Simulation summary

formula  space group  system  expt.  functional  volume [Å³/atom]
BaCrMnAs2  Cccm  -  -  r2SCAN  22.9
MgBe2S4  P21/c  -  -  r2SCAN  17.1
Na2MgF4  P21/c  -  -  r2SCAN  12.2
Li3Ni4MnO8  R-3m  -  -  r2SCAN  8.4
Tb2NiAl6  I4/mmm  -  -  r2SCAN  19.2
Be4TeO7  F-43m  -  volume 9.06 Å³/atom (diffraction)  PBE  9.4
Ac2GeI2  R-3m  -  -  r2SCAN+rVV10  41.2
CsBiHf2O6  Pmc21  -  -  PBEsol  14.5
Y3AuO6  P-1  no spin  -  r2SCAN  13.6
AuSnF6  P-1  -  -  r2SCAN  14.9
Er3Ni2Al2Si2  Amm2  -  -  PBEsol  17.2
BeGaAsTe  R3m  -  -  r2SCAN  22.7